Simulation summary

Task: estimate the DFT-PBEsol result for LaYMo2N6 [Pm] (-1.2% uniaxial strain along [001]) (remark: without LO-TO splitting).
Answer: highest Γ-point phonon frequency 931 cm^-1

Q: What does DFT-PBEsol give for TaLuGe4 [Amm2, No. 38] (remark: doubtful: it relaxed to a cell whose proportions differ from the given one's by over 8%)?
A: The E_form is -0.41 eV/atom.

Task: estimate the DFT-HSE06 result for Ti3Fe2Ga3 [P-62m] (remark: without LO-TO splitting).
Answer: highest Γ-point phonon frequency 285 cm^-1

Q: What does PBEsol+D3(BJ) give for bcc SF6 [Im-3m, No. 229] (under an applied pressure of 2 GPa)?
A: The volume per atom is 11.6 Å³ per atom.
Experiment gives SF6 (C2/m) at ambient pressure a volume of 12.64 Å³/atom (diffraction).